Calculated properties

According to DFT-LDA, Li2PdO2 (Immm) (+3% biaxial strain in the (100) plane) has a mean electronic relative permittivity of 5.313.
According to PBE+D3(BJ), VAsH (P3m1) has an energy of formation of 0.02 eV per atom.
According to PBEsol+U, rutile HfO2 has a volume of 12.4 Å³ per atom. In the lab, HfO2 (P21/c) shows a volume of 11.53 Å³/atom (diffraction).
At the HSE03 level, ScCu2GaO4 (P-3m1) (on the lattice of ScCu2InO4) shows a calculated smallest direct gap of 2.847 eV.